According to vdW-DF2, Sc3SnC (scandium tin carbide) (Pm-3m, #221) has an atomic volume of 19.6 A^3/atom.
According to DFT (PBE), Nb2AlC MAX phase (P63/mmc, #194) has an atomic volume of 14.6 A^3/atom.
According to DFT (r2SCAN), Mo3Al (Immm) has an atomic volume of 15.4 A^3/atom.
According to DFT (PBE), S1 Se1 Sr2 (P4/mmm, #123) has an atomic volume of 29.5 A^3/atom.
At the GFN1-xTB (tight binding) level, GaAl2P3 (I-4m2) shows an atomic volume of 21.8 A^3/atom.
At the DFT (PBEsol) level, LaAuGe (lanthanum gold germanide) (P63mc, #186) ((0001) biaxial strain, ε = -1.5%) shows an atomic volume of 22.8 A^3/atom. Measurements on unstrained LaAuGe (P63mc) find a volume of 23.45 Å³/atom (diffraction).
At the DFT (r2SCAN) level, ZrPdSi (F-43m) shows an atomic volume of 18.7 A^3/atom.
According to SevenNet-0 (machine-learned potential), hcp Cd (P63/mmc) has an atomic volume of 23.0 A^3/atom. Experimentally, it has a volume of 21.59 Å³/atom (diffraction).